Computed values

PrH3 (Imm2), (310) surface
functional: DFT-r2SCAN
surface energy: 0.72 J/m2

CuInO(AsO4) (P21/c)
functional: r2SCAN+rVV10
calculated density: 5.75 g cm⁻³
E_hull (compound itself excluded from the hull): 27 meV/atom
cohesive energy Ec: 4.44 eV atom⁻¹

ZrSi2S6 (C2/c)
functional: r2SCAN+rVV10
E_f: -1.00 eV atom⁻¹

VO2 (vanadium(IV) oxide) (Pbcn, #60)
functional: DFT-r2SCAN
maximum on-site magnetic moment: 0.87 μ_B
net magnetization: 0.40 T
absolute spin polarisation at the Fermi level: 100 %
E(lowest non-FM order) − E(FM): 24 meV per magnetic atom

CdMn2WO6 (P-1, #2)
functional: r2SCAN+U+rVV10
net spin moment: 0.00 μ_B/atom

MnAu (P4/mmm, #123)
functional: DFT-r2SCAN
maximum on-site magnetic moment: 4.20 μ_B
net magnetization: 0.00 T
absolute spin polarisation at the Fermi level: 0.00 %
E(lowest non-FM order) − E(FM): -115 meV per magnetic atom
expt.: ordered moment 4.6 μB (CsCl type, tetragonally distorted at room temperature, for Mn, extrapolated to 0 K)

Sr2YSnN3 (C2/m)
functional: DFT-r2SCAN
mean atomic volume: 19.0 Å3/atom

V2SiO4 (Imma, #74)
functional: r2SCAN+U
calculated density: 4.50 g cm⁻³
E_hull (compound itself excluded from the hull): 18 meV/atom

Ba2CeTaO5N (I4mm)
functional: DFT-HSE06
computed min. direct gap: 3.42 eV
calculated density: 7.35 g cm⁻³
E_hull (compound itself excluded from the hull): 49 meV/atom

Cu3ZnO4 (Fm-3m)
functional: DFT-r2SCAN
maximum on-site magnetic moment: 0.47 μ_B
net magnetization: 0.13 T
absolute spin polarisation at the Fermi level: 84 %
E(lowest non-FM order) − E(FM): -5 meV per magnetic atom

Ca3CuNi2N3 (Cccm, #66)
functional: DFT-r2SCAN
E_f: -0.72 eV atom⁻¹

Zr5B3 (P-3m1, #164)
functional: DFT-r2SCAN
calculated density: 6.31 g cm⁻³
E_hull (compound itself excluded from the hull): 28 meV/atom
cohesive energy Ec: 6.45 eV atom⁻¹
DOS(EF): 0.58 per eV per atom

LaCo4B (P6/mmm), compare: mixture
functional: DFT-PBEsol
PBEsol equilibrium volume: 12.44 Å3/atom
E_f (PBEsol): -0.220 eV atom⁻¹
largest atomic magnetic moment calculated with the PBEsol functional: 1.59 μ_B

Ba2BiCoO5 (Pma2)
functional: r2SCAN+U
net spin moment: 0.00 μ_B/atom

GaSi2 (R-3m, #166)
functional: DFT-r2SCAN
calculated density: 3.47 g cm⁻³
E_hull (compound itself excluded from the hull): 41 meV/atom
cohesive energy Ec: 4.02 eV atom⁻¹
DOS(EF): 0.07 per eV per atom

NbO(PO4) (niobyl phosphate) (P4/n, #85)
functional: DFT-r2SCAN
mean atomic volume: 12.1 Å3/atom
expt.: volume 11.97 Å³/atom (298 K, diffraction)